DFT results

Task: estimate the PET-OMat-S (machine-learned potential) result for AlBP2 (Pmn2_1, No. 31) (+2.25% uniaxial strain along [100]).
Answer: mean lattice thermal conductivity at 300 K 49.52 W/(m K) and mean lattice thermal conductivity at 300 K with a single isotope of each element 50.08 W/(m K)

As measured, PdSeO3 (P21/m) has a = 3.888, b = 6.417, c = 6.105 Å (single crystal, 193 K, single-crystal X-ray diffraction, on the paper's own axes).
Q: What does r2SCAN+rVV10 give for palladium selenite (P2_1/m, No. 11) (-1.6% biaxial strain in the (001) plane)?
A: The lattice constant a is 3.811 Å, the lattice constant b is 6.264 Å, the lattice constant c is 6.281 Å, the density is 5.223 g/cm³, the mean distance to the nearest neighbour is 1.781 Å and the shortest distance from Pd to its first shell of neighbours is 2.009 Å.